Calculated properties

In experiments on LiZnP (F-43m), the highest zone-centre phonon is 363 cm⁻¹ (Raman scattering). PBEsol+D3 predicts that Nowotny–Juza LiZnP (remark: without LO-TO splitting) has a highest zone-center phonon frequency of 392 cm⁻¹.
GFN1-xTB (tight binding) gives Ge4Sn (space group I-4m2) (remark: without LO-TO splitting) a highest zone-center phonon frequency of 238 cm⁻¹.
When GeO2 (P42/mnm) is measured, the highest zone-centre phonon is 870 cm⁻¹ (rutile, single crystal, nonpolarized backscattering Raman). GGA-PBEsol gives rutile GeO2 (space group P4_2/mnm) (remark: without LO-TO splitting) a highest zone-center phonon frequency of 828 cm⁻¹.
PET-MAD-S 1.6 (machine-learned potential) predicts that NbW4MoC6 (space group P-6m2) (remark: without LO-TO splitting) has a highest zone-center phonon frequency of 787 cm⁻¹.
PET-OMat-S (machine-learned potential) gives Fe3Co4Ni2Sn3 (space group P-3m1) (remark: without LO-TO splitting) a highest zone-center phonon frequency of 228 cm⁻¹.
GGA-PBE predicts that γ-TiAl (space group P4/mmm) (-2% axial strain in the [100] direction) (remark: without LO-TO splitting) has a highest zone-center phonon frequency of 298 cm⁻¹.
As measured, Si0.5Ge0.5 (diamond-type random alloy, Fd-3m) has a highest zone-centre phonon of 490 cm⁻¹ (film, 300 K, Raman scattering). PET-MAD-S 1.6 (machine-learned potential) predicts that SiGe (space group Pmma) (under uniaxial strain of +3.6% in the [001] direction, other dimensions fixed) (remark: without LO-TO splitting) has a highest zone-center phonon frequency of 460 cm⁻¹.
GFN1-xTB (tight binding) predicts that Ge3Si (space group P3m1) (+2.25% shear deformation between [0001] and [11-20]) (remark: without LO-TO splitting) has a highest zone-center phonon frequency of 327 cm⁻¹.
GGA-PBEsol predicts that BaAlSiH (space group P3m1) (biaxially strained by -1.6% in the (0001) plane) (remark: without LO-TO splitting) has a highest zone-center phonon frequency of 1240 cm⁻¹.
Experiment gives unstrained ZnS (F-43m) a highest zone-centre phonon of 277.5 cm⁻¹ (16 K, Raman scattering). GGA-PBEsol predicts that 4H-ZnS (space group P6_3mc) (biaxially strained by -1.6% in the (0001) plane) (remark: without LO-TO splitting) has a highest zone-center phonon frequency of 346 cm⁻¹.
PET-OMAD-S (machine-learned potential) predicts that InCu3O2 (space group R-3m) (under 5 GPa pressure) (remark: without LO-TO splitting) has a highest zone-center phonon frequency of 594 cm⁻¹.
PBE+D4 predicts that B4N3P (space group Imm2) (remark: without LO-TO splitting) has a highest zone-center phonon frequency of 1533 cm⁻¹.
PET-OMat-S (machine-learned potential) gives In3AlSb2Bi2 (space group Cm) (remark: without LO-TO splitting) a highest zone-center phonon frequency of 280 cm⁻¹.
GGA-PBEsol gives CaZn2P2 (space group P-3m1) (remark: without LO-TO splitting) a highest zone-center phonon frequency of 298 cm⁻¹.
GGA-PBEsol predicts that BaSrTi2O6 (space group R3m) (-1% biaxial strain in the (0001) plane) (remark: without LO-TO splitting) has a highest zone-center phonon frequency of 807 cm⁻¹.
When SrTiO3 (cubic perovskite, Pm-3m) is measured, the highest zone-centre phonon is 546 cm⁻¹ (earlier experimental reports). GGA-PBEsol gives SrTiO3 (space group R3m) (remark: without LO-TO splitting) a highest zone-center phonon frequency of 545 cm⁻¹.